cadmium thiogallate (CdGa2S4) was studied in BLYP+D3(BJ), where its hole eff. mass (directional harmonic avg.) equals 0.503 m0. When CdGa2S4 (I-4) is measured, the hole mass is 0.59 m_e (single crystal, 10 K, analysis of measured exciton spectra).

Within DFT-r2SCAN, HfAlCN (space group P3m1) is found to have a hole eff. mass (directional harmonic avg.) of 0.274 m0.

Within GLLB-SC, 2H-SiGe is found to have a hole eff. mass (directional harmonic avg.) of 0.190 m0.

Within DFT-r2SCAN, C2 Hf1 Si1 (space group P3m1) (-0.8% uniaxial strain along [1-100]) is found to have a hole eff. mass (directional harmonic avg.) of 0.746 m0.

Li4SeS (space group R-3m) (1 + 1 superlattice) was studied in DFT-PBE, where its hole eff. mass (directional harmonic avg.) equals 0.644 m0, its modulus of rigidity (Hill average) equals 29.15 GPa, its Young's modulus (Voigt–Reuss–Hill average) equals 69.25 GPa, its ν_VRH equals 0.188, its longitudinal acoustic velocity (polycrystalline average) equals 5.750 km/s and its transverse sound velocity v_t of the polycrystalline aggregate equals 3.565 km/s.

Within DFT (LDA), CuAu-ordered GaAlN2 (space group P-4m2) (+2.4% biaxial strain in the (001) plane) (remark: doubtful) is found to have a hole eff. mass (directional harmonic avg.) of 0.572 m0.

Cd1 Cl4 K2 (space group I4/mmm) was studied in vdW-DF2, where its hole eff. mass (directional harmonic avg.) equals 2.323 m0, its modulus of rigidity (Hill average) equals 7.19 GPa, its Young's modulus (Voigt–Reuss–Hill average) equals 19.45 GPa, its elastic constant C11 equals 40.39 GPa and its elastic constant C12 equals 8.86 GPa.

Within DFT (LDA), Ga1 N2 Sc1 (space group R-3m) (at 8 GPa) is found to have a hole eff. mass (directional harmonic avg.) of 0.658 m0.

Ba1 Mg2 Sb2 (space group P-3m1) (at 3 GPa) was studied in DFT-PBEsol, where its hole eff. mass (directional harmonic avg.) equals 0.229 m0.

cubic boron nitride (-2% biaxial strain in the (001) plane) was studied in non-SCC DFTB (tight binding), where its hole eff. mass (directional harmonic avg.) equals 0.625 m0, its E_strained − E_unstrained equals 11.67 meV per atom and its mean in-plane stress (negative in compression) equals -15.39 GPa.

wurtzite beryllium selenide (space group P63mc) was studied in PBE+D3(BJ), where its hole eff. mass (directional harmonic avg.) equals 0.443 m0.

tetragonal strontium tungsten oxide was studied in DFT-PBE, where its hole eff. mass (directional harmonic avg.) equals 2.725 m0.